{"compound": "alpha-lithium gallium oxide", "method": "LDA", "ΔEf [eV atom⁻¹]": -2.28}
{"compound": "monoclinic AlB₃N₄", "space_group": "Pm", "system": "+2% uniaxial strain along [100]", "method": "PBEsol", "calculated direct band gap [eV]": 3.578}
{"compound": "cubic Sn₃TlN (tin thallium nitride)", "space_group": "Pm3̄m", "method": "PET-OMat-S (machine-learned potential)", "remark": "without LO-TO splitting", "maximum zone-center phonon frequency (no LO-TO splitting) [cm^-1]": 64}
{"compound": "rock-salt quicklime", "method": "PBE", "K0 [GPa]": 106, "measured": "bulk modulus 111 GPa (lime, 298 K, isothermal)"}
{"compound": "orthorhombic intermetallic NbV", "space_group": "Cmmm", "method": "LAK", "V/N [Å³ per atom]": 16.5}
{"compound": "hexagonal VNbS₄ (vanadium niobium sulfide)", "space_group": "P6̄m2", "method": "rVV10", "ΔEf [eV atom⁻¹]": -1.05}
{"compound": "rhombohedral intermetallic MnFeCo₃Pt₃", "space_group": "R3̄m", "method": "PBEsol", "remark": "doubtful", "magnetic moment per atom [μ_B/atom]": 1.50}
{"compound": "double perovskite BYNO", "method": "PBEsol", "V/N [Å³ per atom]": 14.9, "measured": "volume 14.99 Å³/atom (diffraction)"}
{"compound": "monoclinic RuCo₅O₈ (ruthenium cobalt oxide)", "space_group": "Cm", "method": "PBE+U", "largest local spin magnetic moment μ_spin [μB]": 2.680}
{"compound": "orthorhombic ordered W₀.₅Mo₀.₅N", "space_group": "Pnnm", "system": "-1.6% biaxial strain in the (001) plane", "method": "PBE", "unit-cell edge length a [Å]": 4.871, "cell parameter along the b axis [Å]": 5.657, "c-axis lattice parameter [Å]": 2.893, "density ρ [g/cm³]": 12.82, "average nearest-neighbor distance [Å]": 2.165, "minimum distance from Mo to its nearest neighbors [Å]": 2.164}
{"compound": "germanium (Ge)", "system": "two-dimensional structure", "method": "PBE+D3(BJ)", "DOS within ~0.2 eV of EF [states/eV per atom]": 0.166, "average in-plane Young's modulus of the sheet [N/m]": 51.58}
{"compound": "rhombohedral ordered SnS₁.₇₅Se₀.₂₅", "space_group": "R3m", "system": "+2.4% uniaxial strain along [11-20]", "method": "PET-OMat-S (machine-learned potential)", "E_strained − E_unstrained [meV/atom]": 2.665, "uniaxial stress σ (positive in tension) [GPa]": 1.383}
{"compound": "tetragonal SrPbTi₂O₆ (strontium lead titanium oxide)", "space_group": "P4/mmm", "system": "at 6 GPa", "method": "PBE", "remark": "doubtful", "electron band mass [mₑ]": 0.63}
{"compound": "ordered Ge₀.₂₅Sn₀.₇₅O", "system": "two-dimensional structure", "method": "SevenNet-l3i5 (machine-learned potential)", "ΔEf [eV atom⁻¹]": -1.22}
{"compound": "tetragonal GeSc₂Te₄", "space_group": "I4̄m2", "method": "LDA", "remark": "without LO-TO splitting", "maximum zone-center phonon frequency (no LO-TO splitting) [cm^-1]": 222}
{"compound": "monoclinic In₂BPSb₂", "space_group": "C2/m", "method": "PBE", "V/N [Å³ per atom]": 24.5}
{"compound": "Ca2FeNiO6", "space_group": "P4/mmm", "method": "PET-OMat-S (machine-learned potential)", "lowest Γ-point phonon frequency excluding acoustic modes (imaginary reported as negative) [cm^-1]": 80.98}
{"compound": "monoclinic ScAgBr₄ (scandium silver bromide)", "space_group": "P2/m", "method": "PBE0", "calculated direct band gap [eV]": 3.342}
{"compound": "tetragonal intermetallic WTa₃", "space_group": "P4/mmm", "method": "PBE", "remark": "doubtful", "mean carrier speed at the Fermi energy [10⁵ m/s]": 5.681}
{"compound": "hexagonal Mn₂BiAs (manganese bismuth arsenide)", "space_group": "P6̄m2", "method": "SevenNet-l3i5 (machine-learned potential)", "K0 [GPa]": 64}
{"compound": "willemite-II silicon nitride", "space_group": "I4̄3d", "method": "vdW-DF-cx", "remark": "doubtful: it includes the strain energy of another functional's geometry", "ΔEf [eV atom⁻¹]": -1.29, "measured": "Si3N4 (β, P63): formation enthalpy -852 kJ/mol, or -1.261 eV/atom"}
{"compound": "orthorhombic BaSnTi₂O₆ (barium tin titanium oxide)", "space_group": "Imm2", "method": "SevenNet-l3i5+D3(BJ) (machine-learned potential)", "V/N [Å³ per atom]": 13.0}
{"compound": "24R-silicon carbide", "system": "+1.6% biaxial strain in the (10-10) plane", "method": "PBE", "unit-cell edge length a [Å]": 3.096, "c-axis lattice parameter [Å]": 61.70, "density ρ [g/cm³]": 3.087, "average nearest-neighbor distance [Å]": 1.900, "minimum distance from C to its nearest neighbors [Å]": 1.900, "longest C–neighbour distance in the first coordination sphere [Å]": 1.930, "measured": "unstrained SiC (27R, R3m): a = 3.08, c = 68 Å; unstrained SiC (phase not stated): density 3.21 g/cm³ (platelets)"}
{"compound": "trigonal Zn₃S₂Se", "space_group": "P3m1", "method": "PBEsol", "V/N [Å³ per atom]": 20.3}